Simulation summary

When Cd2HgSeTe2 in Imm2 is calculated with vdW-DF-cx, the enthalpy of formation is -0.3 eV/atom. When AuZn5 in P2_1/m, #11 is calculated with PET-OMAD-S (machine-learned potential) (remark: doubtful: it relaxed to a cell whose proportions differ from the given one's by over 8%), the atomic volume is 14 Å^3/atom. When KCO2H in Cmcm, #63 ((100)-plane biaxial strain: +2%) is calculated with r2SCAN, the conduction-band effective mass is 1.80 m_e. We ran r2SCAN on AlInBi4Se8 in P2/m, #10 (under uniaxial strain of -2% in the [100] direction) and found that its lattice constant a is 7.422 Å, its length of lattice vector b is 3.862 Å, its c-axis lattice parameter is 13.45 Å, its density ρ is 6.936 g/cm^3, its average nearest-neighbor distance is 2.707 Å and its shortest In–X distance (X in the first shell) is 2.732 Å. We ran PET-OMat-S (machine-learned potential) on TaWNb2Si4As4 in I4mm, #107 and found that its C44 is 93.63 GPa, its isotropic Poisson ratio (VRH) is 0.243, its isotropic aggregate VP is 5.896 km/s, its polycrystalline shear wave velocity is 3.435 km/s and its θD from the mean sound velocity is 448.8 K. We ran r2SCAN on lead iron tantalate in P4/mmm, #123 ((110) biaxial strain, ε∥ = -3.6%, ε⊥ = 0) (remark: not the ground state) and found that its DOS within ~0.2 eV of EF is 0.107 states/eV per atom, its spin polarization around the Fermi energy is -51.27 %, its largest atomic spin magnetic moment is 3.993 μ_B, its ΔE vs. the undeformed cell is 47.82 meV per atom and its mean biaxial stress (tension positive) is -17.57 GPa. When unstrained Pb2FeTaO6 (alloy, R3m) is measured, the ordered moment is 3.08 μB (for Fe, 10 K, neutron powder diffraction). We ran SevenNet-0 (machine-learned potential) on Ag2ZnGeS2Se2 in Fmm2, #42 and found that its enthalpy of formation is -0.3 eV/atom. We ran r2SCAN on In6Al2Sb3As5 in R3m (at 2 GPa) and found that its atomic volume is 29 Å^3/atom. When Na4AuH3 in Fmmm is calculated with SevenNet-0 (machine-learned potential), the enthalpy of formation is -0.1 eV/atom. When Hf5TaVC3 in P3m1 (at 4.5 GPa) is calculated with vdW-DF2, the atomic volume is 16 Å^3/atom. We ran HSE12 on Ti2Si2MoC5 in P3m1, #156 (P3m1 ordering, 25% unlike pairs) and found that its DOS within ~0.4 eV of EF is 0.202 states/eV per atom. When Ru5RhCo10 in C222, #21 is calculated with PBEsol, the density ρ is 10.96 g/cm^3, the average nearest-neighbor distance is 2.481 Å, the lattice constant a is 5.033 Å, the length of lattice vector b is 14.33 Å, the c-axis lattice parameter is 5.033 Å and the ⟨dNN⟩ (Ru site, 12-fold coordination) is 2.526 Å.